DFT results

compound & space group & system & method & remark & result & expt. \\
\hline
PNbS$_{4}$ & Cm, No. 8 & - & PBEsol & doubtful & average electron effective mass 0.33 m₀ & - \\
Fe$_{3}$PtSeTe$_{3}$ & P3m1, No. 156 & - & revTPSS & doubtful: it includes the strain energy of another functional's geometry & E$_{f}$ 0.04 eV per atom & - \\
cubic perovskite lead titanate & - & - & PBEsol & - & density 8.366 g/cm^3; average distance from each atom to its closest neighbor 2.121 Å; unit-cell parameter a 3.918 Å; Pb-site bond length averaged over the 12 nearest neighbours 2.771 Å & a = 3.97 Å (cubic); PbTiO3 (P4mm): density 7.78 g/cm³ (ceramic) \\
Mg$_{3}$CTe & Pm-3m, No. 221 & (001)-plane biaxial strain: -2.4% & SevenNet-l3i5 (machine-learned potential) & - & E$_{strained}$ − E$_{unstrained}$ 10.73 meV atom⁻¹; mean in-plane stress σ$_{∥}$ (positive = tensile) -4.066 GPa & - \\
LiLaRu$_{2}$O$_{6}$ & Imm2, No. 44 & - & r2SCAN & - & average volume per atom 11.4 Å^3/atom & - \\
Co$_{2}$In$_{2}$Al & Cmce, No. 64 & - & PBE & - & average volume per atom 16.0 Å^3/atom & - \\
La$_{4}$Zr$_{3}$O$_{12}$ & R-3, No. 148 & - & PBE0@PBE & - & calculated band gap E$_{g}$ 6.60 eV & - \\
Si$_{7}$C$_{3}$ & R3m, No. 160 & biaxially strained by +1.5% in the (0001) plane, cell otherwise fixed & GFN1-xTB (tight binding) & - & N(E) within ~0.2 eV of E$_{F}$ 0.097 states/eV per atom; E$_{strained}$ − E$_{unstrained}$ 5.667 meV atom⁻¹; mean in-plane stress σ$_{∥}$ (positive = tensile) 3.973 GPa & - \\
ordered W$_{0.75}$Mo$_{0.25}$SSe & P3m1, No. 156 & (0001)-plane biaxial strain: -2% & PBE+D3(BJ) & - & average volume per atom 17.9 Å^3/atom & - \\
rock-salt zinc oxide & - & - & SevenNet-l3i5+D3(BJ) (machine-learned potential) & - & average volume per atom 10.0 Å^3/atom & ZnO (P63mc): volume 11.90 Å³/atom (293 K, diffraction) \\
ordered Si$_{0.5}$Ge$_{0.5}$ & P3m1, No. 156 & - & PBEsol0 & - & calculated band gap E$_{g}$ 1.53 eV & Si0.5Ge0.5 (alloy, amorphous): optical gap 1.43 eV (film, hydrogenated a-Si,Ge:H, about 50 at.% Ge, magnetron sputtered, Tauc plot) \\
chalcopyrite silver aluminum selenide & - & - & PBE & - & reciprocal of the direction-averaged inverse hole effective mass 0.371 m₀ & - \\
Zr$_{3}$Ag & Pm-3m, No. 221 & (001)-plane biaxial strain: -0.5% & PBEsol & without LO-TO splitting & ω$_{max}$(Γ) 200 1/cm & - \\
FeNiZnPb & P4mm, No. 99 & - & LDA & - & N(E) within ~0.2 eV of E$_{F}$ 0.841 states/eV per atom; average electron speed at the Fermi level 2.429 10⁵ m/s; spin polarization around the Fermi energy -60.84 %; largest on-site spin moment 2.721 μB & - \\
Li3P & Fm-3m & - & PW91 & - & bulk modulus 44 GPa & Li3P (hexagonal Na3As-type, P63/mmc): bulk modulus 30 GPa (powder, 300 K, XRD pressure-volume data) \\
cadmium bromide (CdBr$_{2}$) & - & freestanding sheet, in the unit cell of CdCl$_{2}$ & PET-MAD-S 1.6 (machine-learned potential) & - & lowest optical phonon frequency at Γ (imaginary shown as negative) 74.80 1/cm & - \\